Crystal; Space group; expt.; Method; Remark; Calculated band gap [eV]
BiHgO2Cl; No. 63; -; HSE; -; 1.74
TaIrGe (tantalum iridium germanide); No. 216; band gap 1.64 eV (cubic half-Heusler (LiAlSi-type), ceramic, 300 K, UV-vis diffuse reflectance); HSE; -; 1.61
SrTa2O6 (strontium tantalum oxide); No. 162; SrTa2O6 (Pnma): band gap 4.4 eV (powder, diffuse-reflection absorption spectroscopy); HSE; -; 6.05
intermetallic Tb5Ni2Bi; No. 140; -; r²SCAN; 4f levels left out; 0.00